Calculated properties

formula & symmetry & system & theory & result & measured \\
\hline
Hf2ZrS2Se4 & C2/m & - & r2SCAN+D3(BJ) & lattice constant a 13.87 Å; lattice constant b 3.723 Å; lattice constant c 8.847 Å; density 6.249 g/cm³; mean distance to the nearest neighbour 2.613 Å; β of the conventional cell 105.6 ° & - \\
alpha-GeSe & - & -1.5% biaxial strain in the (001) plane & r2SCAN+rVV10 & lattice constant a 10.80 Å; lattice constant b 3.743 Å; lattice constant c 4.626 Å; density 5.383 g/cm³; mean distance to the nearest neighbour 2.547 Å; shortest distance from Se to its first shell of neighbours 2.547 Å & GeSe (orthorhombic Pnma): a = 10.828, b = 3.834, c = 4.382 Å (300 K, Pnma setting, powder XRD, on the paper's own axes); unstrained GeSe (orthorhombic, Pnma): density 5.52 g/cm³ \\
BaSrAu4Ag2Zn4 & C2/m & at 6 GPa & r2SCAN meta-GGA & lattice constant a 15.91 Å; lattice constant b 4.436 Å; lattice constant c 7.688 Å; density 10.41 g/cm³; mean distance to the nearest neighbour 2.719 Å; shortest distance from Au to its first shell of neighbours 2.554 Å & - \\
KNaAsH & P3m1 & - & r2SCAN meta-GGA & lattice constant a 5.085 Å; lattice constant c 4.409 Å; density 2.321 g/cm³; mean distance to the nearest neighbour 2.260 Å; mean distance from As to its nearest neighbour 1.543 Å & - \\
Hg5STe4 & R3m & - & r2SCAN meta-GGA & lattice constant a 4.562 Å; lattice constant c 55.81 Å; density 7.652 g/cm³; mean distance to the nearest neighbour 2.760 Å & - \\
ScCu5 & P6/mmm & - & r2SCAN meta-GGA & lattice constant a 4.843 Å; lattice constant c 4.039 Å; density 7.341 g/cm³; mean distance to the nearest neighbour 2.495 Å & - \\
gray As & R-3m & -2% uniaxial strain along [11-20] & r2SCAN+D3(BJ) & lattice constant a 3.755 Å; density 5.743 g/cm³; mean distance to the nearest neighbour 2.495 Å; shortest distance from As to its first shell of neighbours 2.495 Å; longest distance from As to its first shell of neighbours 2.524 Å; mean transverse strain 1.140 % & unstrained As (arsenic type, R-3m): a = 3.768, c = 10.574 Å; unstrained As (grey metallic (rhombohedral), R-3m): density 5.72 g/cm³ \\
Sb4Se3 & Pnma & - & r2SCAN+D3(BJ) & lattice constant a 9.665 Å; lattice constant b 8.690 Å; lattice constant c 10.94 Å; density 5.234 g/cm³; mean distance to the nearest neighbour 2.576 Å; shortest distance from Sb to its first shell of neighbours 2.558 Å & - \\
BaSrBiF & P4/nmm & - & r2SCAN meta-GGA & lattice constant a 5.164 Å; lattice constant c 9.926 Å; density 5.683 g/cm³; mean distance to the nearest neighbour 3.041 Å & - \\
LaZnAsN & R3m & - & r2SCAN meta-GGA & lattice constant a 3.983 Å; lattice constant c 18.13 Å; density 5.864 g/cm³; mean distance to the nearest neighbour 2.184 Å & - \\
PtCu2Al & P4/mmm & - & r2SCAN meta-GGA & lattice constant a 3.674 Å; lattice constant c 3.847 Å; density 11.17 g/cm³; mean distance to the nearest neighbour 2.598 Å & - \\
beta-ZrSi & Cmcm & - & r2SCAN meta-GGA & lattice constant a 3.773 Å; lattice constant b 9.945 Å; lattice constant c 3.757 Å; density 5.622 g/cm³; mean distance to the nearest neighbour 2.591 Å; shortest distance from Zr to another atom 2.744 Å & a = 3.752, b = 9.9, c = 3.749 Å (powder, Debye-Scherrer X-ray diffraction, on the paper's own axes); ZrSi (phase not stated): density 5.5 g/cm³ \\
stannite Cu2CdSnTe4 & - & - & DFT (PBEsol) & lattice constant a 6.201 Å; lattice constant c 12.28 Å; density 6.111 g/cm³; mean distance to the nearest neighbour 2.618 Å & a = 6.198, c = 12.256 Å (tetragonal), density 6.1318 g/cm³ (tetragonal, calculated from lattice parameters, X-ray diffraction) \\
wurtzite MgSe & - & +0.75% biaxial strain in the (11-20) plane & r2SCAN meta-GGA & lattice constant a 4.238 Å; lattice constant c 6.865 Å; density 3.236 g/cm³; mean distance to the nearest neighbour 2.578 Å; shortest distance from Mg to its first shell of neighbours 2.578 Å; longest distance from Mg to its first shell of neighbours 2.590 Å & unstrained MgSe (cubic): density 4.2 g/cm³; unstrained MgSe (hexagonal, P63mc): a = 4.145, c = 6.723 Å \\
Ga2Al2N3As & P3m1 & +1% biaxial strain in the (0001) plane & r2SCAN meta-GGA & lattice constant a 3.351 Å; lattice constant c 11.03 Å; density 4.805 g/cm³; mean distance to the nearest neighbour 1.996 Å; shortest distance from As to its first shell of neighbours 2.294 Å; longest distance from As to its first shell of neighbours 2.476 Å & - \\
Mg2TiO4 & Pbam & - & DFT (PBEsol) & lattice constant a 5.102 Å; lattice constant b 9.505 Å; lattice constant c 2.936 Å; density 3.743 g/cm³; mean distance to the nearest neighbour 1.982 Å & Mg2TiO4 (Fd-3m): density 3.53 g/cm³ (298 K) \\
ZrSiC2 & P63mc & -0.75% biaxial strain in the (0001) plane & HSE06 hybrid DFT & lattice constant a 3.277 Å; lattice constant c 11.25 Å; density 4.549 g/cm³; mean distance to the nearest neighbour 1.966 Å; shortest distance from C to its first shell of neighbours 1.892 Å; longest distance from C to its first shell of neighbours 2.104 Å & - \\
MgC2 & P42/mnm & +0.8% biaxial strain in the (110) plane & r2SCAN meta-GGA & lattice constant a 3.948 Å; lattice constant c 4.974 Å; density 2.071 g/cm³; mean distance to the nearest neighbour 1.553 Å; shortest distance from C to its first shell of neighbours 1.245 Å; longest distance from C to its first shell of neighbours 1.247 Å & unstrained MgC2 (P42/mnm): a = 3.934, c = 5.021 Å (powder, diffraction); unstrained MgC2 (tetragonal, P42/mnm): density 2.1 g/cm³ \\
Be2Zn3SSe4 & R3m & at 6 GPa & r2SCAN meta-GGA & lattice constant a 3.731 Å; lattice constant c 46.08 Å; density 5.041 g/cm³; mean distance to the nearest neighbour 2.249 Å; shortest distance from Be to its first shell of neighbours 2.173 Å; longest distance from Be to its first shell of neighbours 2.255 Å & - \\
spinel Ni2GeO4 & - & at 8 GPa & HSE06 hybrid DFT & lattice constant a 8.132 Å; density 6.274 g/cm³; mean distance to the nearest neighbour 1.838 Å; shortest distance from Ni to its first shell of neighbours 2.033 Å; longest distance from Ni to its first shell of neighbours 2.033 Å; change in volume -3.511 % & Ni2GeO4 (Fd-3m) at ambient pressure: a = 8.224 Å (295 K, synchrotron powder XRD) \\
Ta3Ru4Cu & Pmmm & +4.5% uniaxial strain along [001] & r2SCAN meta-GGA & lattice constant a 3.166 Å; lattice constant b 4.284 Å; lattice constant c 9.020 Å; density 13.72 g/cm³; mean distance to the nearest neighbour 2.641 Å; shortest distance from Cu to its first shell of neighbours 2.663 Å & - \\
PbGe2SeTe2 & P3m1 & - & r2SCAN+rVV10 & lattice constant a 4.218 Å; lattice constant c 10.88 Å; density 6.801 g/cm³; mean distance to the nearest neighbour 2.861 Å & - \\
AgCu5 & P4/mmm & - & r2SCAN meta-GGA & lattice constant a 2.669 Å; lattice constant c 10.48 Å; density 9.460 g/cm³; mean distance to the nearest neighbour 2.524 Å; shortest distance from Cu to its first shell of neighbours 2.493 Å; longest distance from Cu to its first shell of neighbours 2.735 Å & - \\
monoclinic NiP2 & C2/c & -1.5% biaxial strain in the (010) plane & r2SCAN meta-GGA & lattice constant a 6.363 Å; lattice constant b 5.600 Å; lattice constant c 5.507 Å; density 4.676 g/cm³; mean distance to the nearest neighbour 2.170 Å; shortest distance from P to its first shell of neighbours 2.170 Å & NiP2 (C2/c): a = 6.374, b = 5.616, c = 5.629 Å (single crystal, 100 K, single-crystal X-ray diffraction, on the paper's own axes); unstrained NiP2 (C2/c): density 4.576 g/cm³ (x-ray) \\